Computed values

When cubic SrTiO3 in Pm-3m is calculated with LAK, the calculated E_gap is 2.41 eV. Experimentally, SrTiO3 (Pm-3m) has a band gap of 3.31 eV (powder, diffuse reflectance).
We ran PBEsol on antimony substituting for tungsten (Sb_{W}) (next to 6 Se) in S1 Se1 W1 in P-6m2 (1 in 12) and found that its calculated E_gap (HOMO-LUMO) is 0.000 eV.